Na$_3$K$_7$Cl$_{10}$ (space group No. 166) by DFT-r2SCAN (remark: without LO-TO splitting) => top optical phonon 224 cm-1
NbP$_3$O$_{10}$ (space group No. 1) by DFT-r2SCAN (remark: without LO-TO splitting) => top optical phonon 1448 cm-1
monoclinic double perovskite NbScSr$_2$O$_6$ by DFT-r2SCAN (remark: without LO-TO splitting) => top optical phonon 813 cm-1
LiLuO2 (space group I41/amd) by DFT-r2SCAN (remark: without LO-TO splitting) => top optical phonon 525 cm-1
RuThTe (space group No. 216) by DFT-r2SCAN (remark: without LO-TO splitting) => top optical phonon 151 cm-1
TaScS$_4$ (space group No. 10) by r2SCAN+rVV10 (remark: without LO-TO splitting) => top optical phonon 366 cm-1
BaSrTi$_2$O$_6$ (BST 50/50) (space group No. 160) by DFT-r2SCAN (remark: without LO-TO splitting) => top optical phonon 805 cm-1
GaCsO$_2$ (space group No. 15) by DFT-r2SCAN (remark: without LO-TO splitting) => top optical phonon 659 cm-1
PdSeO$_3$ (palladium(II) selenite) (space group No. 11) by r2SCAN+rVV10 (remark: without LO-TO splitting) => top optical phonon 780 cm-1
ReLu$_2$O$_4$F$_5$ (space group No. 15) by DFT-r2SCAN (remark: without LO-TO splitting) => top optical phonon 1023 cm-1
BiKO$_2$ (space group No. 15) by DFT-r2SCAN (remark: without LO-TO splitting) => top optical phonon 537 cm-1
HoVO$_4$ (holmium vanadate) (space group No. 141) by DFT-r2SCAN (remark: without LO-TO splitting) => top optical phonon 921 cm-1; vs observed: highest zone-centre phonon = 891 cm⁻¹ (Raman)
CdNa$_4$Sb$_2$ (space group No. 166) by r2SCAN+rVV10 (remark: without LO-TO splitting) => top optical phonon 223 cm-1
Na2ZnGeS4 (space group I-4) by DFT-r2SCAN (remark: without LO-TO splitting) => top optical phonon 393 cm-1
Rb2PtAs2 (space group Cmcm) by r2SCAN+rVV10 (remark: without LO-TO splitting) => top optical phonon 292 cm-1
Ca$_2$H$_2$(CN$_2$) (space group No. 164) by r2SCAN+rVV10 (remark: without LO-TO splitting) => top optical phonon 2133 cm-1